First-principles data

Task: estimate the PBEsol result for AuHf8C4SeBr7 in No. 156.
Answer: V/N 20.4 Å^3/atom

Task: estimate the r2SCAN result for (NH4)3NaSn4F12 in No. 1.
Answer: K_0 17 GPa

Task: estimate the r2SCAN result for ordered In0.5Al0.5Cl2 in No. 14.
Answer: magnetic moment per atom 0.00 μB per atom

Task: estimate the r²SCAN+rVV10 result for BiMnSbSeS3 in Cmc21.
Answer: exfoliation energy per unit area 29.6 meV/Å² and exfoliation energy without dispersion correction 13.3 meV/Å²

Q: What does r2SCAN give for a single copper impurity atom in MgTi4C2N3 in No. 71?
A: The dilute heat of solution of Cu is 3.68 eV, the solution enthalpy ΔH_sol of Cu at the solid solubility limit is 3.79 eV, the misfit volume of Cu is 0.5 Å^3 and the heat of solution at saturation minus that from the element is 0.11 eV.

Task: estimate the r2SCAN result for a (101)-oriented ordered Ba2.5Sr0.5MgSi2O8 surface in No. 12.
Answer: γ_surf 0.78 J m-2

Task: estimate the rev-vdW-DF2 result for MgSiSe3 in No. 36.
Answer: magnetic moment per atom 0.00 μB per atom

Q: What does r2SCAN give for a (01-12)-oriented GaNb4S8 surface in No. 160?
A: The γ_surf is 0.44 J m-2.

Q: What does HSE06 give for BiAs3O6 in No. 2?
A: The V/N is 19.4 Å^3/atom.

Q: What does r2SCAN give for Hf3Mo5Si4 in Pm?
A: The formation energy from the elements is -0.60 eV per atom.

Task: estimate the r2SCAN result for Se4S in No. 5.
Answer: formation energy from the elements 0.01 eV per atom

Q: What does r2SCAN give for Ti3Rh2Au2 in No. 139 (remark: the magnetic order is undecided)?
A: The largest atomic magnetic moment is 0.64 μ_B, the μ_0M is 0.16 T, the magnitude of the spin polarization at the Fermi level is 13 % and the energetic preference for ferromagnetism over the lowest-lying alternative ordering is 1 meV per magnetic atom.

Q: What does the study of a defect (r²SCAN, against HSE06's band edges) give for interstitial hydrogen in AgCuAl2Te4 in No. 82?
A: The defect formation energy at mid-gap under the most favorable growth conditions is 1.62 eV.

Task: estimate the PBEsol result for Sn3Ta7O20 in No. 15.
Answer: shear modulus 59 GPa and E 153 GPa

Q: What does r²SCAN+rVV10 give for Ba4C7 in No. 19?
A: The K_0 is 45 GPa.

Task: estimate the r2SCAN result for a (001)-oriented monoclinic barium carbonate surface in No. 11.
Answer: ionization energy 5.38 eV

Task: estimate the r²SCAN+rVV10 result for LiLa4Te5 in No. 79.
Answer: V/N 32.9 Å^3/atom

Q: What does PBEsol give for barium pyroborate in No. 2?
A: The mass density is 4.45 g/cm³ and the energy above the convex hull of competing phases is 15 meV atom⁻¹.

Task: estimate the r2SCAN result for Fe7Pt24 in Pm-3m.
Answer: largest atomic magnetic moment 3.59 μ_B, μ_0M 0.60 T, magnitude of the spin polarization at the Fermi level 16 % and energetic preference for ferromagnetism over the lowest-lying alternative ordering -12 meV per magnetic atom

Q: What does r²SCAN+rVV10 give for HgIn2O4 in No. 227?
A: The formation energy from the elements is -1.47 eV per atom.

Task: estimate the r2SCAN result for a (100)-oriented Hf7AsO16 surface in No. 1.
Answer: γ_surf 1.14 J m-2

Task: estimate the r2SCAN result for the (121) surface of AgInGeS4 in Pnma.
Answer: γ_surf 0.31 J m-2

Q: What does HSE06 give for pseudobrookite Sc2TiO5?
A: The calculated energy band gap is 4.99 eV.

Q: What does derived from HSE06, and from the study of doping limits (r²SCAN+rVV10, against HSE06's band edges) give for Li3In3SiTe4Se4 in No. 3?
A: The doping-limit window width is 0.75 eV.

Q: What does HSE06 give for Tl2Sr11Zn23O36 in No. 1 (spin-unpolarized)?
A: The mass density is 6.30 g/cm³.

Task: estimate the r²SCAN+rVV10 result for Pt7Au3Se20 in No. 12.
Answer: mass density 9.46 g/cm³, energy above the convex hull of competing phases 43 meV atom⁻¹, cohesive energy E_c 3.87 eV per atom and D(E_F) 0.30 per eV per atom

Q: What does DD-r²SCANH with spin-orbit coupling give for RbNb3Mo2O14 in No. 166?
A: The calculated energy band gap is 4.68 eV.

Q: What does r²SCAN+D4 give for cubic germanium(II) sulfide in No. 225?
A: The formation energy from the elements is -0.17 eV per atom.
When GeS (Pnma) is measured, the formation enthalpy is -69 kJ/mol (298 K).

Q: What does HSE06 give for BeCr2O4 in Pnma?
A: The V/N is 9.0 Å^3/atom.

Q: What does HSE06+D3 give for In2(NH2)S2Cl in Pmmn?
A: The formation energy from the elements is -0.65 eV per atom.

Task: estimate the r2SCAN result for zinc orthosilicate in No. 61.
Answer: V/N 11.5 Å^3/atom
As measured, Zn2SiO4 (R-3) has a volume of 12.46 Å³/atom (diffraction).

Q: What does r2SCAN give for KNa4Pt7Cu3 in No. 12?
A: The K_0 is 109 GPa.